{"compound": "tetragonal Sr₂TiIrS₆ (strontium titanium iridium sulfide)", "space_group": "I4/m", "method": "LAK", "calculated band gap [eV]": 0.0}
{"compound": "orthorhombic ZrO₂ (zirconium oxide)", "space_group": "Pca2₁", "system": "-2% biaxial strain in the (001) plane", "method": "GW (G0W0@PBE)", "calculated band gap [eV]": 5.4, "measured": "unstrained ZrO2 (phase not stated): band gap = 5.6 eV (nominal reported gap)"}
{"compound": "AlN (aluminum nitride)", "system": "+3.38% shear strain between [1-100] and [0001]", "method": "HSE06@PBE", "calculated band gap [eV]": 5.5, "measured": "unstrained AlN (adamantine, P63mc): band gap = 6.2 eV (300 K)"}
{"compound": "RbCd2AsSe", "space_group": "I-4m2", "method": "PBE+D3(BJ)", "calculated band gap [eV]": 0.0}
{"compound": "Ge5Si3", "space_group": "P3m1", "system": "-0.8% uniaxial strain along [11-20]", "method": "AM05", "remark": "doubtful: the gap is so narrow that the bands may be crossed or inverted", "calculated band gap [eV]": 0.1}
{"compound": "tetragonal LaTaO₄ (lanthanum tantalum oxide)", "space_group": "P4̄m2", "method": "GW (G0W0@PBE)", "calculated band gap [eV]": 3.3}
{"compound": "monoclinic MgZnO₂ (magnesium zinc oxide)", "space_group": "Cm", "method": "DFT-PBEsol", "calculated band gap [eV]": 1.8, "measured": "MgZnO2 (alloy, P63mc): band gap = 4.5 eV (film)"}
{"compound": "hexagonal NiTe (nickel telluride)", "space_group": "P6₃/mmc", "system": "on the lattice of CrTe", "method": "vdW-DF-C09", "calculated band gap [eV]": 0.0}